DFT results

## Na4SSe [P4/mmm], +1% biaxial strain in the (001) plane
PBEsol results
remark: doubtful
hole eff. mass (directional harmonic avg.): 0.825 m0

## orthorhombic TaTi3Si4 [Pmmm], on the lattice of ZrTi3Si4
PBEsol results
average distance from each atom to its closest neighbor: 2.647 angstrom
average distance from the Ta site to its 12 nearest neighbors: 2.786 angstrom

## RbCaBr2I [Pmma], -1.2% uniaxial strain along [001]
HSE06@PBE results
calculated band gap: 4.5 eV

## diamond cubic Si [Fd-3m]
PET-OMAD-S (machine-learned potential) results
G_VRH: 50.73 GPa
aggregate Young's modulus Y (VRH): 127.6 GPa
elastic stiffness coefficient c11: 137.4 GPa
elastic stiffness coefficient c12: 63.03 GPa
elastic stiffness coefficient c44: 62.43 GPa
ν_VRH: 0.258
measured: shear modulus 67 GPa (diamond, 298 K, in the (111) plane), Young's modulus 161 GPa (polycrystal, polysilicon), C11 165.64 GPa (diamond, single crystal), C12 63.9 GPa (diamond cubic, single crystal, 300 K, picosecond acoustics phonon imaging), C44 80 GPa (cubic, single crystal, 298 K, adiabatic), Poisson's ratio 0.22 (polycrystal, polysilicon)